Calculations on PbSnS2 in Amm2 with r²SCAN+rVV10 yield a theoretical Eg of 0.7 eV. In the lab, PbSnS2 (Pnma) shows an optical gap of 1.05 eV.
With HSE, we obtain for Ta2Ir in I4/mmm, tetragonal (+2% uniaxial strain along [001], other dimensions held) a theoretical Eg of 0.0 eV.
Calculations on RhPd4Zn5 in P4/mmm, tetragonal with PBEsol+DMFT yield a theoretical Eg of 0.0 eV.
With SCAN+rVV10, we obtain for AgAuSrO2 in C2/c, monoclinic a theoretical Eg of 1.8 eV.
With HSE, we obtain for InAl2GaAs2Bi2 in Cm (on the lattice of InAl2GaAs2Sb2) a theoretical Eg of 0.4 eV.
Calculations on Cd3STe2 in Imm2, orthorhombic (-3% biaxial strain in the (001) plane) with r²SCAN+rVV10 yield a theoretical Eg of 0.9 eV.
Calculations on Ba2Bi2O7 in C2/m, monoclinic with GW (G0W0 from r²SCAN) yield a theoretical Eg of 3.0 eV.
Calculations on MgCd2Zn3S6 in P3m1, trigonal (P3m1 order with 7% unlike pairs) with r²SCAN yield a theoretical Eg of 1.9 eV.
With r²SCAN+rVV10, we obtain for Ru2CoAl2 in I4/mmm, tetragonal a theoretical Eg of 0.0 eV.
Calculations on Al4As3Sb in P-4m2, tetragonal with MS1 yield a theoretical Eg of 1.5 eV.
Calculations on GeTeSe in P-3m1, trigonal with rev-vdW-DF2 yield a theoretical Eg of 0.0 eV.
With HSE, we obtain for PtCuO2 in P2/m a theoretical Eg of 1.0 eV.
Calculations on GdCuO2 in R-3m, rhombohedral with DD-r²SCANH yield a theoretical Eg of 4.2 eV.
Calculations on SrSnSb2O8 in C2/m, monoclinic with QSGW yield a theoretical Eg of 5.0 eV.
With GGA-PBEsol, we obtain for Sn3Bi in I-42d a theoretical Eg of 0.0 eV.
With HSE, we obtain for dilead trioxide (Pb2O3) in R-3, rhombohedral a theoretical Eg of 2.1 eV.
With HSE06+D3, we obtain for carbon dioxide (CO2) in P42/mnm, tetragonal (at 2 GPa) a theoretical Eg of 8.4 eV.
Calculations on tetragonal lanthanum oxide fluoride with HSE yield a theoretical Eg of 6.4 eV.
Calculations on CdSnZn2Te4 in I-4, tetragonal (+0.75% biaxial strain in the (001) plane) with CAM-B3LYP yield a theoretical Eg of 3.1 eV.
Calculations on HfV2CrC4 in R3m, rhombohedral with GGA-PBEsol yield a theoretical Eg of 0.0 eV.
Calculations on Ba2InP2 in Cmc21, orthorhombic (+1.5% biaxial strain in the (001) plane) with r²SCAN yield a theoretical Eg of 0.0 eV.
Calculations on CdP2 in Pna21 (at 1 GPa) with GLLB-SC yield a theoretical Eg of 2.4 eV. Experimentally, CdP2 (P43212) at ambient pressure has a band gap of 2.02 eV (single crystal, 293 K).
With HSE, we obtain for HfNi2Si2 in I4/mmm, tetragonal (+0.5% uniaxial strain along [110]) a theoretical Eg of 0.0 eV.
With GW (G0W0 from r²SCAN), we obtain for InAlAs2 in P3m1 a theoretical Eg of 1.3 eV.